First-principles data

Compound  Symmetry  System  measured  Method  Result
Ta2TiC3  I4/mmm  -  -  DFT-PBE  average DOS within approximately ±0.2 eV of the Fermi level 0.320 states/eV per atom
WSi2C3  P3m1, No. 156  -  -  r2SCAN+SOC  average DOS within approximately ±0.2 eV of the Fermi level 0.238 states/eV per atom
TiVC2  P4/mmm, No. 123  -  -  DFT-PBEsol  average DOS within approximately ±0.2 eV of the Fermi level 0.413 states/eV per atom; ⟨vF⟩ 4.433 10⁵ m/s; GH 216.8 GPa; VRH-averaged elastic modulus E 522.9 GPa; elastic modulus C11 573.9 GPa; elastic modulus C12 189.2 GPa
hexagonal close-packed Os  -  at 3 GPa  -  DFT-PBE  average DOS within approximately ±0.2 eV of the Fermi level 0.582 states/eV per atom; ⟨vF⟩ 8.084 10⁵ m/s
B1 NbC  -  -  -  DFT-r2SCAN  average DOS within approximately ±0.2 eV of the Fermi level 0.345 states/eV per atom; ⟨vF⟩ 8.594 10⁵ m/s
C15 Laves phase BaRh2  -  in the BaPt2 lattice  -  LDA (VWN)  average DOS within approximately ±0.2 eV of the Fermi level 1.424 states/eV per atom
B20 PtAl  P213, No. 198  at 7.5 GPa  -  DFT (LDA)  average DOS within approximately ±0.2 eV of the Fermi level 0.192 states/eV per atom
B2 CaPd  -  -  -  WC  average DOS within approximately ±0.2 eV of the Fermi level 0.398 states/eV per atom
NiMo  Pm-3m, No. 221  -  -  DFT (LDA)  average DOS within approximately ±0.2 eV of the Fermi level 1.545 states/eV per atom; ⟨vF⟩ 3.345 10⁵ m/s
B2 MgAg  -  -  -  optB86b-vdW  average DOS within approximately ±0.2 eV of the Fermi level 0.282 states/eV per atom; ⟨vF⟩ 12.71 10⁵ m/s; direction-averaged ωp 8.491 eV; orientationally averaged ρλ figure of merit 9.160 10⁻¹⁶ Ω m²
Ta2VNbC2  P3m1, No. 156  -  -  revPBE  average DOS within approximately ±0.2 eV of the Fermi level 0.361 states/eV per atom
Mo2ZrTiN4  P4mm, No. 99  -  -  WC  average DOS within approximately ±0.2 eV of the Fermi level 0.628 states/eV per atom
ScPd2Ga  Fm-3m  -  -  DFT-r2SCAN  average DOS within approximately ±0.2 eV of the Fermi level 0.456 states/eV per atom; ⟨vF⟩ 6.663 10⁵ m/s
AgSn3  P-3m1, No. 164  -  -  AM05  average DOS within approximately ±0.2 eV of the Fermi level 0.472 states/eV per atom; ⟨vF⟩ 9.690 10⁵ m/s
Ru2Ge3  I4/mmm  -  -  DFT-PBEsol  average DOS within approximately ±0.2 eV of the Fermi level 0.746 states/eV per atom; degree of spin polarisation around EF 5.63 %; elastic modulus C11 197.6 GPa; elastic modulus C12 206.7 GPa; elastic modulus C13 123.8 GPa; elastic modulus C33 268.1 GPa
Ru  -  at 3 GPa  Ru (P63/mmc) at ambient pressure: shear modulus 172 GPa, Young's modulus 414 GPa (static), C11 564 GPa (single crystal, 295 K, picosecond acoustics); Ru (hexagonal, P63/mmc) at ambient pressure: C12 188 GPa (single crystal, 298 K)  DFT-PBEsol  average DOS within approximately ±0.2 eV of the Fermi level 0.753 states/eV per atom; ⟨vF⟩ 7.073 10⁵ m/s; GH 220.8 GPa; VRH-averaged elastic modulus E 550.9 GPa; elastic modulus C11 650.4 GPa; elastic modulus C12 219.6 GPa
TaRuNiAl  P4mm, No. 99  -  -  DFT-PBE  average DOS within approximately ±0.2 eV of the Fermi level 0.821 states/eV per atom; ⟨vF⟩ 3.486 10⁵ m/s
Au  -  at 4 GPa  Au (Fm-3m) at ambient pressure: plasma energy 9 eV (Drude, interband term separate)  PBE+D3  average DOS within approximately ±0.2 eV of the Fermi level 0.279 states/eV per atom; ⟨vF⟩ 13.54 10⁵ m/s; direction-averaged ωp 9.046 eV; orientationally averaged ρλ figure of merit 8.275 10⁻¹⁶ Ω m²
rock-salt LaS  Fm-3m  at 2 GPa  -  DFT-r2SCAN  average DOS within approximately ±0.2 eV of the Fermi level 0.535 states/eV per atom; ⟨vF⟩ 7.450 10⁵ m/s; direction-averaged ωp 5.942 eV; orientationally averaged ρλ figure of merit 11.10 10⁻¹⁶ Ω m²
AuCu3-type ScIn3  Pm-3m  -  -  DFT-PBE  average DOS within approximately ±0.2 eV of the Fermi level 0.499 states/eV per atom; ⟨vF⟩ 6.149 10⁵ m/s
Ag3Cu3Sn2  P-6m2, No. 187  -  -  WC  average DOS within approximately ±0.2 eV of the Fermi level 0.263 states/eV per atom
B2 GaRu  Pm-3m, No. 221  -  -  DFT-r2SCAN  average DOS within approximately ±0.2 eV of the Fermi level 0.850 states/eV per atom; ⟨vF⟩ 4.972 10⁵ m/s
BaHg  Pm-3m  -  -  DFT-PBE  average DOS within approximately ±0.2 eV of the Fermi level 0.727 states/eV per atom; ⟨vF⟩ 6.422 10⁵ m/s
L12 TaIr3  -  -  -  DFT (LDA)  average DOS within approximately ±0.2 eV of the Fermi level 0.361 states/eV per atom; ⟨vF⟩ 6.238 10⁵ m/s
MoW2  I4/mmm  -  -  DFT (LDA)  average DOS within approximately ±0.2 eV of the Fermi level 0.512 states/eV per atom; ⟨vF⟩ 7.384 10⁵ m/s; GH 148.4 GPa; VRH-averaged elastic modulus E 385.8 GPa; elastic modulus C11 545.5 GPa; elastic modulus C12 209.6 GPa
IrAl3  P63/mmc, No. 194  -4.5% equibiaxial strain in (0001)  -  DFT-r2SCAN  average DOS within approximately ±0.2 eV of the Fermi level 0.199 states/eV per atom; E(ε) − E(0) 98.22 meV/atom; average in-plane stress (σxx + σyy)/2 (tensile > 0) -25.20 GPa
Mo2CAl  P-6m2, No. 187  in the Mo2CSi lattice  -  DFT-PBEsol  average DOS within approximately ±0.2 eV of the Fermi level 0.526 states/eV per atom; ⟨vF⟩ 3.785 10⁵ m/s; direction-averaged ωp 4.496 eV; intraband plasma energy for polarisation parallel to the basal plane 5.136 eV; ωp ∥ c 2.809 eV; orientationally averaged ρλ figure of merit 10.59 10⁻¹⁶ Ω m²
MoRuNiAl  P4mm, No. 99  in the TaRuNiAl lattice  -  DFT-PBEsol  average DOS within approximately ±0.2 eV of the Fermi level 1.224 states/eV per atom; ⟨vF⟩ 2.435 10⁵ m/s; direction-averaged ωp 4.418 eV; intraband plasma energy for polarisation parallel to the basal plane 4.712 eV; ωp ∥ c 3.759 eV; orientationally averaged ρλ figure of merit 7.459 10⁻¹⁶ Ω m²
rock-salt SnAs  Fm-3m  at 4.5 GPa  -  optB88-vdW  average DOS within approximately ±0.2 eV of the Fermi level 0.327 states/eV per atom; ⟨vF⟩ 14.47 10⁵ m/s
NbWAlC  P63mc, No. 186  -  -  WC  average DOS within approximately ±0.2 eV of the Fermi level 0.398 states/eV per atom
θ-TaN  P-6m2  at 12 GPa  -  DFT-PBE  average DOS within approximately ±0.2 eV of the Fermi level 0.033 states/eV per atom
NiB  Cmcm  -  -  DFT-PBEsol  average DOS within approximately ±0.2 eV of the Fermi level 0.284 states/eV per atom; ⟨vF⟩ 4.543 10⁵ m/s; direction-averaged ωp 4.956 eV; orientationally averaged ρλ figure of merit 10.81 10⁻¹⁶ Ω m²